Computed values

At the PET-OMAD-S (machine-learned potential) level, RbIO$_{3}$ (rubidium iodate) in R3m shows a volume of 17.8 Å³/atom. When RbIO3 (Pm-3m) is measured, the volume is 18.47 Å³/atom (diffraction).
According to r2SCAN, Cu2NiCo in P4/mmm has a volume of 11.2 Å³/atom.
According to rVV10, barium tin iodide (Ba$_{2}$SnI$_{6}$) in C2/m has a volume of 46.2 Å³/atom.
At the r2SCAN level, gold indium gallium oxide (Au$_{4}$In$_{3}$GaO$_{8}$) in P-3m1 shows a volume of 14.1 Å³/atom.
At the MACE-MPA-0 (machine-learned potential) level, D022 VNi3 in I4/mmm shows a volume of 11.3 Å³/atom. In the lab, it shows a volume of 11.14 Å³/atom (diffraction).
At the BLYP level, CuSbS in Pnma shows a volume of 25.1 Å³/atom.
According to HSE06, HfPdCuIn in F-43m (+4.5% biaxial strain in the (110) plane) has a volume of 17.8 Å³/atom.
According to r2SCAN+D3(BJ)-ATM, MgCdSnS3 in Cm has a volume of 20.6 Å³/atom.